LiAlSn2(BO3)4 (space group R-3) by HSE06 => calculated energy gap including spin-orbit interaction 4.91 eV
Bi8W4Te2O29 (space group P1) by r²SCAN+U => E_form -1.71 eV/atom
MnW7Se16 (space group P-6m2, No. 187) by r²SCAN+rVV10 => average volume per atom 20.7 Å^3/atom
RbNaSi4O9 (space group R3) by r²SCAN => average volume per atom 15.7 Å^3/atom
two-layer pseudowollastonite (CaSiO3) (space group C2/c, No. 15) by DD-r²SCANH => bandgap difference (lowest direct − fundamental, DD-r2SCANH) 0.04 eV
FeSi22O44(PO4) (space group P1, No. 1) by r²SCAN (remark: the magnetic order is undecided) => highest magnetic moment on any atom 3.74 μ_B
Ti5O7 (space group C2/m), (20-3) surface by r²SCAN => WF 2.54 eV
rock-salt MgS (space group Fm-3m, No. 225) by r²SCAN => D_calc 2.66 g cm⁻³, energy relative to competing phases -842 meV/atom, E_coh per atom 4.01 eV/atom [measured: density = 2.68 g/cm³ (cubic, 298 K), cohesive energy = 4.04 eV per atom (with the zero-point energy taken out)]